Q: What does HSE06 give for orthorhombic TlGeON (Pca2_1, #29)?
A: The computed direct band gap is 3.60 eV, the computed band gap in the presence of spin-orbit coupling is 3.31 eV and the computed spin-orbit-corrected direct band-gap energy is 3.44 eV.

Q: What does r²SCAN+U give for trigonal Mn2BaRb3F9 (P-3m1, #164)?
A: The computed direct band gap is 3.77 eV.

Task: estimate the HSE06 result for Sr2EuBiO6 (R-3).
Answer: computed direct band gap 3.44 eV

Task: estimate the HSE06 result for ZnTe (P63mc).
Answer: computed direct band gap 2.33 eV, computed band gap in the presence of spin-orbit coupling 2.02 eV and computed spin-orbit-corrected direct band-gap energy 2.02 eV
Experimentally, ZnTe (F-43m) has a band gap of 2.39 eV (2 K) and a band gap of 2.28 eV (298 K).